Calculated properties

compound & space group & case & theory & calculated bandgap energy [eV] & expt. \\
\hline
Mg$_2$Cd$_3$ZnTe$_6$ & C222, no. 21 & ε_[100] = +0.5%, uniaxial & revPBE & 1.4 & - \\
VReSe$_4$ & P-6m2, no. 187 & lattice fixed to that of MoReSe$_4$ & DFT-r2SCAN & 0.0 & - \\
ZrGeSiO6 & P2 & - & DFT-PBE & 4.5 & - \\
strontium zirconium trioxide & P4mm, no. 99 & under an applied pressure of 6 GPa & PBE0@PBE & 6.0 & - \\
MgZn$_2$O$_3$ & P3m1, no. 156 & - & HSE06@PBE & 3.1 & MgZn2O3 (alloy, P63mc): band gap 3.99 eV (film, optical transmission) \\
LuCuNI & P3m1, no. 156 & - & revPBE & 1.4 & - \\
cubic boron monophosphide & - & ε_[111] = -0.5%, uniaxial & GW (G₀W₀@PBE) & 1.9 & unstrained BP (F-43m): band gap 2.0 eV (298 K) \\
TiWZn$_6$ & P4/mmm, no. 123 & (001)-plane biaxial strain: +3%, cell clamped out of plane & DFT-PBE & 0.0 & - \\
ordered Hf$_{0.5}$Ti$_{0.5}$S$_3$ & - & 2D slab, under an in-plane biaxial strain of +1% & DFT-HSE06 & 1.5 & - \\
InGa6AlN8 & Cm & +1.5% uniaxial strain along [100] & PBEsol+D3(BJ) & 1.5 & - \\
L12 Pt$_3$Pb & Pm-3m, no. 221 & - & DFT-r2SCAN & 0.0 & - \\
rock salt burnt lime & - & under an applied pressure of 12 GPa & GLLB-SC & 7.2 & CaO (NaCl type, Fm-3m) at ambient pressure: band gap 7.0 eV (approximate value) \\
ScPb$_2$TaO$_6$ & Amm2, no. 38 & - & DFT-r2SCAN & 3.3 & - \\
Sc2O2Se & I4/mmm & - & DFT-r2SCAN & 1.6 & - \\
rutile tin(IV) oxide & P4$_2$/mnm, no. 136 & [100], [001] shear strain component = +1.5% & PBE+D3(BJ) & 0.2 & unstrained SnO2 (P42/mnm): band gap 3.62 eV (300 K) \\
Ga$_3$PAsSb & Imm2, no. 44 & - & DFT-PBEsol & 0.3 & - \\
BC8 carbon & - & - & PBE0 & 4.5 & C (phase not stated): band gap 5.4 eV \\
W$_6$CoCu & Pm-3, no. 200 & - & MS2 & 0.0 & - \\
NaO$_3$Cl & P2$_1$3, no. 198 & - & PBE0@PBE & 8.3 & - \\
rock-salt NaBr & Fm-3m & - & GW (G₀W₀@PBE) & 6.6 & band gap 7.5 eV (NaCl structure, approximate value) \\
dimagnesium silicate & P-3m1, no. 164 & -1.5% (10-10) biaxial strain & HSE06+D3(BJ) & 6.7 & unstrained Mg2SiO4 (forsterite, Pnma): optical gap 7.5 eV (single crystal, onset of absorption, possibly excitonic, band gap may be higher, optical transmission) \\
gray selenium (Se) & - & -0.5% (0001) biaxial strain & PBE+D3 & 0.6 & unstrained Se (hexagonal, P3121): band gap 1.74 eV (300 K) \\
BiMnO3 & C2/m & - & r²SCAN+rVV10 & 0.0 & BiMnO3 (monoclinic distorted perovskite, C2/c): band gap 0.9 eV (powder, soft X-ray emission and absorption) \\
diyttrium triselenide & R-3m, no. 166 & - & r²SCAN+rVV10 & 1.9 & - \\
tetragonal bismuth(III) oxyiodide & P4/nmm, no. 129 & - & GW (G₀W₀@PBE) & 2.5 & band gap 1.74 eV (matlockite, indirect) \\
ordered Si$_{0.5}$Sn$_{0.5}$ & P6$_3$mc, no. 186 & +0.5% (0001) biaxial strain & DFT-HSE06 & 0.6 & - \\
ordered Hf$_{0.75}$Zr$_{0.25}$O$_2$ & Cmmm, no. 65 & - & PBE0@PBE & 6.1 & - \\
Co$_2$IrSi$_6$ & Immm, no. 71 & - & DFT-PBE & 0.0 & - \\
Cu3Si & Fm-3m & - & DFT (LDA) & 0.0 & - \\
SnHf3O8 & P3m1 & +1.5% biaxial strain in the (0001) plane & DFT (LDA) & 3.8 & - \\
Ti$_4$CoIr$_3$Sb$_4$ & P-43m, no. 215 & - & GW (G₀W₀@PBEsol) & 1.3 & - \\
diantimony tritelluride & - & 2D slab & DFT-r2SCAN & 0.9 & - \\